Simulation summary

As measured, unstrained CoIn3 (P42/mnm) has a = 6.829, c = 7.094 Å (diffraction).
Q: What does r²SCAN give for CoIn3 in P42/mnm (+1.6% biaxial strain in the (100) plane)?
A: The c-axis lattice parameter is 7.192 Å, the D_calc is 7.992 g/cc, the mean NN distance is 2.604 Å, the shortest center-to-vertex distance in the In coordination polyhedron is 2.574 Å, the distance from indium to the furthest atom in its first coordination sphere is 2.761 Å and the strain perpendicular to the (100) plane is -1.111 %.

Experimentally, unstrained SiO2 (amorphous, fused quartz glass) has a density of 2.2 g/cm³ (293 K).
Task: estimate the r²SCAN result for SiO2 in I41/amd (+0.5% uniaxial strain along [100]).
Answer: c-axis lattice parameter 42.01 Å, D_calc 1.665 g/cc, mean NN distance 1.612 Å, shortest center-to-vertex distance in the O coordination polyhedron 1.605 Å, distance from oxygen to the furthest atom in its first coordination sphere 1.623 Å and mean lateral strain ε_lat -0.149 %

Measurements on unstrained SiC (33R, R3m) find a = 3.073, c = 82.96 Å. Measurements on unstrained SiC (phase not stated) find a density of 3.21 g/cm³ (pore-free).
Q: What does r²SCAN give for 33R-SiC in R3m (+1.2% biaxial strain in the (10-10) plane)?
A: The c-axis lattice parameter is 84.06 Å, the D_calc is 3.159 g/cc, the mean NN distance is 1.888 Å, the shortest center-to-vertex distance in the Si coordination polyhedron is 1.888 Å, the distance from silicon to the furthest atom in its first coordination sphere is 1.913 Å and the strain perpendicular to the (10-10) plane is -0.345 %.

When unstrained NbS (WC type, P-6m2) is measured, a = 3.32, c = 3.23 Å (S-poor, in equilibrium with Nb, X-ray powder diffraction).
Task: estimate the r²SCAN result for NbS in P-6m2 (biaxially strained by -1% in the (10-10) plane).
Answer: c-axis lattice parameter 3.280 Å, D_calc 6.719 g/cc, mean NN distance 2.510 Å, shortest center-to-vertex distance in the Nb coordination polyhedron 2.510 Å, distance from niobium to the furthest atom in its first coordination sphere 2.518 Å and strain perpendicular to the (10-10) plane 0.806 %

Measurements on unstrained Hf2Si (I4/mcm) find c = 5.21 Å (powder) and a density of 11.685 g/cm³ (X-ray).
Task: estimate the r²SCAN result for Hf₂Si in I4/mcm (+3% uniaxial strain parallel to [100]).
Answer: c-axis lattice parameter 5.132 Å, D_calc 11.37 g/cc, mean NN distance 2.720 Å, shortest center-to-vertex distance in the Si coordination polyhedron 2.566 Å, distance from silicon to the furthest atom in its first coordination sphere 2.825 Å and mean lateral strain ε_lat -0.690 %

Q: What does r²SCAN give for TlSe-type InGaTe2 in I4/mcm (+2% uniaxial strain along [100])?
A: The c-axis lattice parameter is 6.767 Å, the D_calc is 5.849 g/cc, the mean NN distance is 2.836 Å, the shortest center-to-vertex distance in the Te coordination polyhedron is 2.653 Å, the distance from tellurium to the furthest atom in its first coordination sphere is 2.653 Å and the mean lateral strain ε_lat is -0.491 %.

Experiment gives unstrained MgGeN2 (Pna21) a density of 4.41 g/cm³ (X-ray density, X-ray powder diffraction).
Task: estimate the HSE result for MgGeN₂ in R-3m (+0.5% uniaxial strain parallel to [1-100]).
Answer: c-axis lattice parameter 14.85 Å, D_calc 5.543 g/cc, mean NN distance 2.066 Å, shortest center-to-vertex distance in the Ge coordination polyhedron 2.024 Å, distance from germanium to the furthest atom in its first coordination sphere 2.037 Å and mean lateral strain ε_lat -0.093 %

Q: What does GGA-PBEsol give for MnLiTl₂H₆ in P-3m1 (pressure: 6 GPa) (remark: doubtful)?
A: The c-axis lattice parameter is 4.832 Å.

Q: What does r²SCAN give for AcRuCoO6 in P312 (-2% biaxial strain in the (10-10) plane)?
A: The c-axis lattice parameter is 5.204 Å, the D_calc is 6.949 g/cc, the mean NN distance is 1.941 Å, the shortest center-to-vertex distance in the Ru coordination polyhedron is 1.918 Å, the distance from ruthenium to the furthest atom in its first coordination sphere is 1.930 Å and the strain perpendicular to the (10-10) plane is 1.920 %.

Task: estimate the GGA-PBEsol result for Bi₂CuFeAg₂O₈ in P-4 (remark: doubtful).
Answer: c-axis lattice parameter 6.526 Å

Q: What does HSE give for SnGa₂ZnO₆ in R3 (+2% uniaxial strain parallel to [11-20])?
A: The c-axis lattice parameter is 13.70 Å, the D_calc is 6.597 g/cc, the mean NN distance is 1.953 Å, the shortest center-to-vertex distance in the Zn coordination polyhedron is 2.025 Å, the distance from zinc to the furthest atom in its first coordination sphere is 2.302 Å and the mean lateral strain ε_lat is -0.614 %.

Q: What does r²SCAN give for Ni₉Pt₂Co in P4/mmm (-0.8% uniaxial strain parallel to [100])?
A: The c-axis lattice parameter is 10.66 Å, the D_calc is 11.80 g/cc, the mean NN distance is 2.488 Å, the shortest center-to-vertex distance in the Pt coordination polyhedron is 2.540 Å, the distance from platinum to the furthest atom in its first coordination sphere is 2.582 Å and the mean lateral strain ε_lat is 0.302 %.

Task: estimate the GGA-PBEsol result for RbHSe in P2₁/m.
Answer: c-axis lattice parameter 7.044 Å, D_calc 3.259 g/cc, mean NN distance 2.028 Å and cell angle beta (conventional cell) 102.4 °

Experimentally, unstrained SnZnCu2S4 (I-4) has a = 5.434, c = 10.856 Å (single crystal, stoichiometric). Experimentally, unstrained SnZnCu2S4 (kesterite, I-4) has a density of 4.56 g/cm³.
Task: estimate the HSE result for kesterite-type SnZnCu₂S₄ (biaxially strained by +0.8% in the (110) plane).
Answer: c-axis lattice parameter 10.96 Å, D_calc 4.478 g/cc, mean NN distance 2.351 Å, shortest center-to-vertex distance in the Sn coordination polyhedron 2.418 Å and distance from tin to the furthest atom in its first coordination sphere 2.423 Å

Q: What does HSE give for AlZn₃ScO₆ in R3m (biaxially strained by -0.75% in the (11-20) plane)?
A: The c-axis lattice parameter is 40.92 Å, the D_calc is 4.908 g/cc, the mean NN distance is 1.943 Å, the shortest center-to-vertex distance in the O coordination polyhedron is 1.860 Å, the distance from oxygen to the furthest atom in its first coordination sphere is 2.132 Å and the strain perpendicular to the (11-20) plane is 0.729 %.

Task: estimate the r²SCAN result for Ir₂Mo₅Ti in P-4m2 (+3% uniaxial strain parallel to [100]).
Answer: c-axis lattice parameter 4.912 Å, D_calc 12.12 g/cc, mean NN distance 2.547 Å, shortest center-to-vertex distance in the Mo coordination polyhedron 2.447 Å, distance from molybdenum to the furthest atom in its first coordination sphere 3.113 Å and mean lateral strain ε_lat -0.681 %

Experiment gives unstrained Bi2O2Se (tetragonal layered, I4/mmm) a = 3.88, c = 12.16 Å.
Q: What does HSE give for Bi₂O₂Se in I4/mmm (-2.4% uniaxial strain parallel to [100])?
A: The c-axis lattice parameter is 12.31 Å, the D_calc is 9.640 g/cc, the mean NN distance is 2.485 Å, the shortest center-to-vertex distance in the Se coordination polyhedron is 3.268 Å, the distance from selenium to the furthest atom in its first coordination sphere is 3.914 Å and the mean lateral strain ε_lat is 0.742 %.

Task: estimate the r²SCAN result for PdRhAs in P4/nmm (+1.6% uniaxial strain parallel to [100]).
Answer: c-axis lattice parameter 6.150 Å, D_calc 10.07 g/cc, mean NN distance 2.408 Å, shortest center-to-vertex distance in the Pd coordination polyhedron 2.395 Å, distance from palladium to the furthest atom in its first coordination sphere 2.395 Å and mean lateral strain ε_lat -0.531 %

Task: estimate the r²SCAN result for Ag₂Au₅Mg in I4/mmm (biaxially strained by +0.75% in the (100) plane).
Answer: c-axis lattice parameter 16.82 Å, D_calc 14.62 g/cc, mean NN distance 2.876 Å, shortest center-to-vertex distance in the Ag coordination polyhedron 2.877 Å, distance from silver to the furthest atom in its first coordination sphere 2.982 Å and strain perpendicular to the (100) plane -1.097 %

In the lab, unstrained CsLaS2 (R-3m) shows a = 4.303, c = 24.088 Å.
Task: estimate the r²SCAN result for CsLaS2 in R-3m (+0.8% biaxial strain in the (11-20) plane).
Answer: c-axis lattice parameter 24.45 Å, D_calc 4.195 g/cc, mean NN distance 3.088 Å, shortest center-to-vertex distance in the La coordination polyhedron 2.926 Å, distance from lanthanum to the furthest atom in its first coordination sphere 2.941 Å and strain perpendicular to the (11-20) plane -0.501 %

Measurements on unstrained Ti2Sr3O7 (Ruddlesden-Popper, I4/mmm) find a = 3.9, c = 20.4 Å.
Task: estimate the HSE result for Ruddlesden–Popper Ti₂Sr₃O₇ in I4/mmm (biaxially strained by +1.5% in the (100) plane).
Answer: c-axis lattice parameter 20.62 Å, D_calc 4.962 g/cc, mean NN distance 2.123 Å, shortest center-to-vertex distance in the Sr coordination polyhedron 2.556 Å, distance from strontium to the furthest atom in its first coordination sphere 2.798 Å and strain perpendicular to the (100) plane -0.844 %

Task: estimate the r²SCAN result for Al₂CuMo in P4/mmm (biaxially strained by +1.2% in the (100) plane).
Answer: c-axis lattice parameter 3.548 Å, D_calc 6.325 g/cc, mean NN distance 2.643 Å, shortest center-to-vertex distance in the Mo coordination polyhedron 2.643 Å, distance from molybdenum to the furthest atom in its first coordination sphere 2.811 Å and strain perpendicular to the (100) plane -1.611 %

Task: estimate the r²SCAN result for ZrSc₄N₅ in I4/m (biaxially strained by -0.5% in the (100) plane).
Answer: c-axis lattice parameter 4.488 Å, D_calc 4.968 g/cc, mean NN distance 2.238 Å, shortest center-to-vertex distance in the N coordination polyhedron 2.235 Å, distance from nitrogen to the furthest atom in its first coordination sphere 2.272 Å and strain perpendicular to the (100) plane 0.244 %

Task: estimate the r²SCAN result for Cd₃Cu₂Mn₃ in Immm (remark: doubtful).
Answer: c-axis lattice parameter 14.97 Å